Simulation summary

Formula & Space group & Case & Theory & Remark & Result & experimental value \\
\hline
Zr6Al2InN3 & Cmcm & - & SCAN+rVV10 & - & density of states within about 0.4 eV of the Fermi level 0.373 states/eV per atom & - \\
AlCuPtPd & #69 & - & PET-OMAD-S (machine-learned potential) & - & energy of formation -0.66 eV/atom & - \\
Zn$_{7}$S$_{4}$Se$_{3}$ & #160 & - & HSE06 hybrid DFT & - & calculated widest gap near the Fermi level 2.554 eV; calculated gap between filled and empty levels 2.554 eV & - \\
MnCd$_{3}$S$_{2}$Se$_{2}$ & #12 & - & vdW-DF2 & - & net moment 0.60 μB/atom & - \\
AlGaO$_{3}$ & #161 & - & HSE06 hybrid DFT & - & calculated band gap 5.89 eV & AlGaO3 (alloy, R-3c): band gap 6.45 eV (film, XPS energy-loss onset) \\
Mn5Si3-type Zr5Si3 & P63/mcm & Ca substituting for Zr (15-fold site), 1 in 20 & SOGGA11 & doubtful: it includes the strain energy of another functional's geometry & substitution energy 1.29 eV & - \\
Cu$_{3}$Au & #194 & neutral vacant Au site, 24-atom cell, Au-rich & PET-OMat-S (machine-learned potential) & - & defect formation energy 1.55 eV & - \\
RhKRb$_{2}$Cl$_{6}$ & #164 & - & DFT (PBEsol) & doubtful & mean electron mass 1.45 m_e & - \\
TiZr$_{2}$HfN$_{4}$ & #12 & (010) facet, 7.9 Å film & HSE06 hybrid DFT & - & work function 3.08 eV & - \\
TiCuGe & #186 & (11$\bar{2}$0) facet, 6.1 Å film & WC & doubtful: it includes the strain energy of another functional's geometry & surface energy 1.94 J/m2 & - \\
Sn$_{4}$CuTi & #124 & - & MACE-MPA-0 (machine-learned potential) & - & bulk modulus 70 GPa & - \\
Hf2PtSi2 & P4/mbm & (100) surface, 12.6 Å film & HSE06 hybrid DFT & doubtful: it includes the strain energy of another functional's geometry & surface energy 2.04 J/m2 & - \\
W$_{2}$TaTi & #44 & (010) facet, 4.5 Å film & DFT (PBEsol) & - & work function 4.60 eV & - \\
AgScBaS$_{2}$Se & #63 & (110) facet, 11.5 Å film & HISS & - & ionization energy 5.34 eV & - \\
CdLiCsTe$_{2}$ & #119 & - & PET-OMat-S (machine-learned potential) & - & bulk modulus 17 GPa & - \\
AlCu$_{3}$Ti$_{2}$ & #65 & (010) facet, 19.0 Å film & DFT (PBEsol) & - & density of states within about 0.2 eV of the Fermi level 0.853 states/eV per atom; spin polarisation near the Fermi level 6.17 %; largest spin moment on one atom 0.507 μB & - \\
NbTa$_{5}$C$_{6}$ & #164 & neutral vacant Nb site, 48-atom cell, from the pure elements & MACE-MPA-0 (machine-learned potential) & - & defect formation energy 4.17 eV & - \\
ordered Zr$_{0.5}$Ti$_{1.5}$Ge & #42 & - & MACE-MPA-0 (machine-learned potential) & - & shear modulus (Hill average) 66.60 GPa; Young's modulus (Hill average) 171.6 GPa; highest zone-centre vibration of the computed cell 238.5 cm⁻¹; energy of mixing from Zr2Ge and Ti2Ge in the I4/mcm structure 35.04 meV/atom; Poisson's ratio (Hill average) 0.289; longitudinal speed of sound in a polycrystal 6.033 km/s & - \\
Zr2Pd9Ge & P4/mmm & Ti substituting for Zr, 1 in 4 & AM05 & - & density of states within about 0.4 eV of the Fermi level 0.266 states/eV per atom & - \\
InCa$_{4}$Sb & #123 & - & r2SCAN+SOC & doubtful: it includes the strain energy of another functional's geometry & energy of formation -0.74 eV/atom & - \\
fluorite-type PtAl2 & Fm-3m & Si substituting for Pt, 1 in 8 & HSE06 hybrid DFT & - & density of states within about 0.4 eV of the Fermi level 0.284 states/eV per atom & - \\
HfV2O6 & C2/m & - & HISS & - & calculated band gap 4.05 eV & - \\
InAu2Sb & Pmmn & - & MACE-MPA-0 (machine-learned potential) & - & lowest optical phonon at the zone centre (negative if imaginary) 26.96 cm⁻¹ & - \\
WMoS4 & Pc & sheet, 1 layer & MS-PBEl & - & mean electron mass 0.38 m_e & - \\